{"compound": "WNbCN", "space_group": "P4/mmm", "system": "on the lattice of TiNbCN", "method": "DFT (PBEsol)", "DOS near EF (about ±0.2 eV) [states/eV per atom]": 0.533}
{"compound": "Al5CoMoTi", "space_group": "#123", "system": "+1% strain applied along the [100] axis", "method": "DFT (LDA)", "DOS near EF (about ±0.2 eV) [states/eV per atom]": 0.725, "E_strain [meV/atom]": 0.231, "uniaxial stress (+ tensile, − compressive) [GPa]": 0.605}
{"compound": "Al3CuAg", "space_group": "#8", "method": "DFT (LDA)", "DOS near EF (about ±0.2 eV) [states/eV per atom]": 0.304}
{"compound": "Si5C3Ge2", "space_group": "#119", "method": "DFT (r2SCAN)", "remark": "doubtful: the k-mesh, or the interpolation on it, may be too coarse", "DOS near EF (about ±0.2 eV) [states/eV per atom]": 0.151}
{"compound": "MoW2Nb", "space_group": "#6", "system": "P = 6 GPa", "method": "DFT (r2SCAN)", "DOS near EF (about ±0.2 eV) [states/eV per atom]": 0.387, "average Fermi velocity [10⁵ m/s]": 7.977}
{"compound": "HfMoSe4", "system": "sheet", "method": "DFT (r2SCAN)", "DOS near EF (about ±0.2 eV) [states/eV per atom]": 0.486}
{"compound": "HfWO4", "space_group": "#65", "system": "P = 8 GPa", "method": "PBEsol+U", "DOS near EF (about ±0.2 eV) [states/eV per atom]": 0.431}
{"compound": "K2TaCl6", "space_group": "Fm-3m", "method": "DFT (r2SCAN)", "DOS near EF (about ±0.2 eV) [states/eV per atom]": 0.805}
{"compound": "PbGeSe2Te", "system": "sheet, on the lattice of PbSnSe2Te", "method": "LDA (VWN)", "remark": "doubtful: the average over energy may be far from the value at the Fermi level itself, and can even change the other way", "DOS near EF (about ±0.2 eV) [states/eV per atom]": 0.683}
{"compound": "Na4AuTl3", "space_group": "P-4m2", "method": "PBE+D3(BJ)", "DOS near EF (about ±0.2 eV) [states/eV per atom]": 0.374}
{"compound": "NiCo3Si4", "space_group": "#146", "system": "P = 12 GPa", "method": "DFT (PBE)", "DOS near EF (about ±0.2 eV) [states/eV per atom]": 0.383}
{"compound": "HoBi", "space_group": "Fm-3m", "system": "+3% shear strain between [110] and [001]", "method": "DFT (PBE)", "DOS near EF (about ±0.2 eV) [states/eV per atom]": 8.905, "average Fermi velocity [10⁵ m/s]": 0.338, "spin polarization around the Fermi energy [%]": -96.08, "max. atomic spin moment ms [μB]": 3.629, "measured": "HoBi (Fm-3m): ordered moment = 10.3 μB (for Ho, give or take 0.6, at a low temperature, by neutron diffraction, on a single crystal)"}
{"compound": "HgLa2GeO6", "space_group": "#123", "method": "WC", "DOS near EF (about ±0.2 eV) [states/eV per atom]": 0.221}
{"compound": "PtCo3Rh", "space_group": "#160", "method": "DFT (PBEsol)", "DOS near EF (about ±0.2 eV) [states/eV per atom]": 1.275, "spin polarization around the Fermi energy [%]": -31.25, "max. atomic spin moment ms [μB]": 1.763}
{"compound": "Sn8CuCo", "space_group": "#21", "system": "same cell size and shape as CoAuSn8", "method": "optB86b-vdW", "DOS near EF (about ±0.2 eV) [states/eV per atom]": 0.477}
{"compound": "ZnSrOTe", "space_group": "#63", "system": "same cell size and shape as SrNiOTe", "method": "DFT (PBE)", "DOS near EF (about ±0.2 eV) [states/eV per atom]": 0.188}
{"compound": "Sr2BiNbO6", "space_group": "P4/mmm", "system": "at 20 GPa", "method": "DFT (PBE)", "DOS near EF (about ±0.2 eV) [states/eV per atom]": 0.159}
{"compound": "VCoO4", "space_group": "#65", "system": "(010) biaxial strain, ε = +1%", "method": "DFT (LDA)", "DOS near EF (about ±0.2 eV) [states/eV per atom]": 0.513}
{"compound": "Y2RuAlO6", "space_group": "Fm-3m", "method": "LAK", "DOS near EF (about ±0.2 eV) [states/eV per atom]": 0.274, "spin polarization around the Fermi energy [%]": -99.51, "max. atomic spin moment ms [μB]": 0.767}
{"compound": "PbSiPAs", "space_group": "#160", "system": "P = 8 GPa", "method": "r²SCAN+rVV10", "remark": "doubtful", "DOS near EF (about ±0.2 eV) [states/eV per atom]": 0.265}
{"compound": "CrHfF6", "space_group": "Fm-3m", "method": "DFT (PBEsol)", "DOS near EF (about ±0.2 eV) [states/eV per atom]": 0.540, "spin polarization around the Fermi energy [%]": 100, "max. atomic spin moment ms [μB]": 3.499}
{"compound": "Pt3Ir3Mn2B2", "space_group": "#99", "method": "DFT (r2SCAN)", "DOS near EF (about ±0.2 eV) [states/eV per atom]": 0.380, "spin polarization around the Fermi energy [%]": 10.29, "max. atomic spin moment ms [μB]": 4.437}
{"compound": "WTaSe3Te", "space_group": "#156", "method": "r²SCAN+rVV10", "DOS near EF (about ±0.2 eV) [states/eV per atom]": 0.471}
{"compound": "B20 MnSi", "space_group": "P213", "system": "-0.8% uniaxial strain along [111]", "method": "DFT (PBE)", "DOS near EF (about ±0.2 eV) [states/eV per atom]": 0.663, "spin polarization around the Fermi energy [%]": -34.15, "max. atomic spin moment ms [μB]": 0.906, "measured": "unstrained MnSi (cubic B20, P213): ordered moment = 0.4 μB (for Mn, 0 K)"}